monoclinic Ba₃MoO₆ [C2/m, No. 12] | r²SCAN+D3(BJ) | ε_s 35
rhombohedral Cs₃Rb₂CuSb₂ [R3̄m, No. 166], +1.5% shear, axes [0001] and [112̄0] | PBEsol | ε_s 15
tetragonal MgWO₄ [I4₁/a, No. 88] | r2SCAN | ε_s 19; vs expt.: MgWO4 (P2/c): static permittivity = 18 (298 K, component eps11, 5-500 kHz)
trigonal Mg₂CdZn₃O₆ [P3m1, No. 156], under biaxial strain of +1.6% in the (101̄0) plane, other dimensions fixed | r2SCAN | ε_s 22
scheelite-type SrMoO₄ [I4₁/a, No. 88], under biaxial strain of +1.5% in the (001) plane, other dimensions fixed | r2SCAN | ε_s 10; vs expt.: unstrained SrMoO4 (I41/a): static permittivity = 9.49 (ceramic, microwave frequency)
rhombohedral CaHgSe₂ [R3̄m, No. 166] | PBEsol (remark: doubtful) | ε_s 30
tetragonal Al₂Se₅ [I4/m, No. 87], -1% equibiaxial strain in (001) | PBEsol | ε_s 20
LiVS3 [Cm] | r2SCAN | ε_s 9
tetragonal Sc₂MoO₆ [I4̄2m, No. 121] | PBEsol | ε_s 16
YAl3O6 [R3], +1.5% uniaxial strain along [0001] | PBEsol | ε_s 14
rhombohedral LaAlF₆ [R3̄, No. 148] | PBEsol | ε_s 6
rhombohedral SbAsN₆ [R3, No. 146] | r²SCAN+D4 (remark: doubtful) | ε_s 13
K2InScS4 [P-3m1] | PBEsol | ε_s 13
double perovskite Sr₂AlNbO₆, -0.8% [110] uniaxial strain | r²SCAN+D3(BJ)-ATM | ε_s 24; vs expt.: unstrained Sr2AlNbO6 (Fm-3m): static permittivity = 18.7 (polycrystal, 90 K, capacitance bridge)
tetragonal Li₄OBr₂ [I4/mmm, No. 139] | LDA | ε_s 12
RbAuH2 [R-3m] | PBEsol | ε_s 5
trigonal ScCu₂YO₄ [P3̄m1, No. 164] | r²SCAN+D3(BJ)-ATM | ε_s 13
Rb3WO3F3 [R3], +4.5% shear strain between [1-100] and [11-20] | PBEsol | ε_s 8
trigonal KGaAsH [P3m1, No. 156] | PBEsol (remark: doubtful) | ε_s 12
RbLiCdTe2 [I-4m2] | PBEsol | ε_s 12
monoclinic Rb₂KTlBr₄ [P2/m, No. 10] | N12 | ε_s 9
triclinic BaCl₄ [P1̄, No. 2] | PBEsol | ε_s 14
tetragonal CsLiSe [P4/nmm, No. 129] | r2SCAN | ε_s 9
scheelite-type YVO4 [I41/a] | PBEsol | ε_s 16; vs expt.: YVO4 (I41/amd): static permittivity = 11.03 (polycrystal, microwave TE01δ resonator)
rhombohedral KLi₂AsBr₆ [R3̄, No. 148] | PBEsol | ε_s 10
MgPbSe2 [P-3m1] | PBEsol (remark: doubtful) | ε_s 39
rhombohedral ordered In₀.₂₅Al₀.₇₅N [R3m, No. 160] | r2SCAN | ε_s 9
K2Li2SeTe [P4mm], +1.2% uniaxial strain along [110] | PBEsol | ε_s 9
TlSbTeO6 [P312], +2% biaxial strain in the (0001) plane, other dimensions held | PBEsol | ε_s 13
KLuSe2 [P-3m1], -1% biaxial strain in the (10-10) plane | PBEsol | ε_s 13
rhombohedral MgGa₂SnO₆ [R3, No. 146] | PBEsol | ε_s 13
rhombohedral RbScTe₂ [R3̄m, No. 166], -0.5% [11̄00] uniaxial strain | PBEsol (remark: doubtful) | ε_s 16